Computed values

Crystal, Space group, System, measured, Theory, Remark, Result
monoclinic wolframite ScNbO4, -, -2% biaxial strain in the (001) plane, -, rSCAN, -, CBM effective mass 1.76 m_0
zinc-blende GaSb, -, -, "shear modulus = 34.2 GPa (isotropic average of measured elastic constants), Young's modulus = 76 GPa (sphalerite), C11 = 89.7 GPa (302 K, ultrasonic pulse-echo), C12 = 40.33 GPa (cubic, single crystal, 298 K), C44 = 43.3 GPa (cubic, 298 K), Poisson's ratio = 0.31 (zincblende)", GGA-PBE, -, G_VRH 28.46 GPa; VRH Young's modulus 70.74 GPa; C11 72.85 GPa; C12 32.26 GPa; C44 35.71 GPa; Poisson's ratio (Hill) 0.242
ZrTiO4, Cmmm, "+3% uniaxial strain along [001], other dimensions held", -, GGA-PBEsol, -, energy relative to the unstrained structure 13.59 meV atom⁻¹; uniaxial normal stress (compression negative) 12.68 GPa
Hf2ZrS5Se, "P3m1, no. 156", "+1.5% biaxial strain in the (0001) plane, other dimensions held", -, HSE06@PBE, -, calculated lowest direct bandgap 2.243 eV
Sn2O3, "P21/c, no. 14", on the lattice of Pb2O3, -, r²SCAN, -, calculated bandgap 1.4 eV
ordered Cs0.5Li1.5S, "P-3m1, no. 164", +1% biaxial strain in the (0001) plane, -, GGA-PBE, -, hole effective mass m_h* harmonically averaged over directions 2.840 m_0
LaBiAl2O6, "P42/mcm, no. 132", -, -, LAK, doubtful: it includes the strain energy of another functional's geometry, ΔE vs. I-42m order 2.488 meV atom⁻¹
NiSi, Pmmn, -1.2% biaxial strain in the (100) plane, -, GGA-PBEsol, -, maximum distance from Si to its first-shell neighbors 2.373 Å; lattice strain Δd/d_0 of the (100) planes 2.074 %
Ta2Ag, "I4/mcm, no. 140", -, -, PET-OMat-S (machine-learned potential), -, volume per atom 18 Å^3/atom
ThCr2Si2-type PrCo2Si2, I4/mmm, +0.8% biaxial strain in the (001) plane, -, GGA-PBE, doubtful, electron spin polarization in an energy window around E_F 26.41 %
NiCrO4, "Cmcm, no. 63", -1% uniaxial strain along [100], unstrained NiCrO4 (Cmcm): volume = 11.51 Å³/atom (diffraction), GGA-PBEsol, -, volume per atom 11 Å^3/atom
Ag2ZnO2, "P21/c, no. 14", -1% biaxial strain in the (100) plane, -, GGA-PBE, -, maximum distance from O to its first-shell neighbors 2.244 Å; lattice strain Δd/d_0 of the (100) planes 1.320 %
MnAs, "F-43m, no. 216", -, -, MACE-MPA-0 (machine-learned potential), -, energy relative to the Pnma phase 437.9 meV atom⁻¹
HfSnSe4, -, "ultrathin sheet, +1% uniaxial strain along a shortest lattice vector", -, SevenNet-0 (machine-learned potential), -, energy relative to the unstrained structure 0.507 meV atom⁻¹; uniaxial stress as force per unit width (positive for tension) 0.382 N/m
BN, F-43m, -, "bulk modulus = 400 GPa (zinc blende, 300 K)", MACE-MPA-0 (machine-learned potential), -, bulk modulus B_0 351 GPa
Sr2RuNbO6, "I4/m, no. 87", +2.25% biaxial strain in the (001) plane, -, GGA-PBE, -, D(E) averaged from about 0.2 eV below to about 0.2 eV above E_F 0.337 states/eV per atom; electron spin polarization in an energy window around E_F -85.46 %; highest spin moment of any atom 0.769 Bohr magnetons; energy relative to the unstrained structure 11.56 meV atom⁻¹; average in-plane stress (tensile positive) 6.520 GPa
Ga2GeSiO7, "Cm, no. 8", on the lattice of In2GeSiO7, -, HSE06@PBE, -, calculated lowest direct bandgap 3.400 eV
Pb2ZrTiO6, "P4mm, no. 99", +1.2% biaxial strain in the (110) plane, -, GGA-PBEsol, -, calculated lowest direct bandgap 2.100 eV
NaBiO3, "C2/m, no. 12", -, -, SevenNet-0 (machine-learned potential), -, bulk modulus B_0 52 GPa
ordered Mg0.5Hg0.5S, "P-4m2, no. 115", -, -, PET-OMat-S (machine-learned potential), -, formation enthalpy -0.8 eV atom⁻¹
WMo2S6, P3m1, -1% uniaxial strain along [11-20], -, PET-OMAD-S+D3(BJ) (machine-learned potential), -, volume per atom 16 Å^3/atom
B2 IrAl, -, -, -, rSCAN, -, volume per atom 13 Å^3/atom
wurtzite InP, "P63mc, no. 186", -, InP (F-43m): volume = 25.27 Å³/atom (diffraction), GFN1-xTB (tight binding), -, volume per atom 27 Å^3/atom
KLaSn2O6, P4/mmm, at 5 GPa, -, WC, -, volume per atom 13 Å^3/atom
PtSe2, -, "sheet, +4.8% biaxial strain in its plane", -, GGA-PBE, -, average nearest-neighbor distance 2.571 Å; height difference Δz between the highest and lowest atoms 2.424 Å; smallest first-neighbour distance of selenium 2.571 Å; maximum distance from Se to its first-shell neighbors 2.571 Å
FeMn2CSn, "P4/mmm, no. 123", at 8 GPa, -, r²SCAN, -, D(E) averaged from about 0.2 eV below to about 0.2 eV above E_F 0.725 states/eV per atom; electron spin polarization in an energy window around E_F -55.74 %; highest spin moment of any atom 3.093 Bohr magnetons
ordered Ge0.75Si0.25, "C2/m, no. 12", +2% uniaxial strain along [001], -, LDA, doubtful: the gap is so narrow that the bands may be crossed or inverted, calculated lowest direct bandgap 0.085 eV
Sc2GaN3, P-3m1, -0.5% biaxial strain in the (0001) plane, -, PET-OMAD-S (machine-learned potential), -, energy relative to the unstrained structure 0.819 meV atom⁻¹; average in-plane stress (tensile positive) -2.496 GPa
FePtNi, "P3m1, no. 156", +1.6% biaxial strain in the (11-20) plane, -, GGA-PBEsol, -, volume per atom 13 Å^3/atom
AuSb3, "P4/mmm, no. 123", on the lattice of AuBi3, -, GGA-PBEsol, -, calculated bandgap 0.0 eV
SnGeTi2O8, "Pmmm, no. 47", +1.6% uniaxial strain along [001], -, PBE+U, doubtful: it includes the strain energy of another functional's geometry, energy relative to the unstrained structure -3.966 meV atom⁻¹
HgZn3S3Se, "P3m1, no. 156", -, -, Stillinger-Weber (force field), -, lowest optical phonon frequency at Γ (imaginary shown as negative) 45.22 1/cm